Formula & Space group & System & observed & Functional & Remark & Calculated smallest direct gap [eV] \\
\hline
SnSiC2 & P63mc & +1.5% uniaxial strain along [11-20] & - & HSE06@PBE & - & 3.321 \\
Al$_4$TeSe$_2$S & P3m1, trigonal & on the lattice of Ga4TeSe2S & - & r²SCAN+rVV10 & - & 1.877 \\
lanthanum scandium oxide & P3m1, trigonal & - & LaScO3 (Pnma): band gap 6.0 eV (onset of optical conductivity) & GW (G₀W₀@PBEsol) & - & 5.535 \\
bismuth trioxide & P$\bar{3}$m1, trigonal & - & Bi2O3 (β, tetragonal, P-421c): band gap 2.58 eV & HSE06 & - & 2.441 \\
Cd$_3$ZnSe$_4$ & P3m1, trigonal & - & - & HSE06@PBE & - & 1.354 \\
HfSeTe & - & sheet, +2.4% biaxial strain in its plane & - & HSE06 & - & 0.656 \\
KLaTi2O6 & Amm2 & at 2 GPa & - & LDA & doubtful & 2.009 \\
sodium metaniobate & Pm$\bar{3}$m, cubic & - & NaNbO3 (Pbcm): smallest direct gap 4.45 eV (295 K, spectroscopic ellipsometry) & PW91 & - & 2.419 \\
AlGa$_2$N$_3$ & Imm2, orthorhombic & +1.5% biaxial strain in the (001) plane & AlGa2N3 (alloy, P63mc): band gap 4.09 eV (film, photoluminescence peak) & PBE & - & 2.380 \\
Na3H6TaO7 & R3 & - & - & r²SCAN & - & 5.233 \\
HfPtS$_2$Se$_2$ & Pm, monoclinic & - & - & LDA & - & 0.632 \\
zinc blende aluminium arsenide & F$\bar{4}$3m, cubic & +0.75% biaxial strain in the (001) plane & unstrained AlAs (F-43m): smallest direct gap 3.01 eV (300 K) & PBEsol & - & 1.790 \\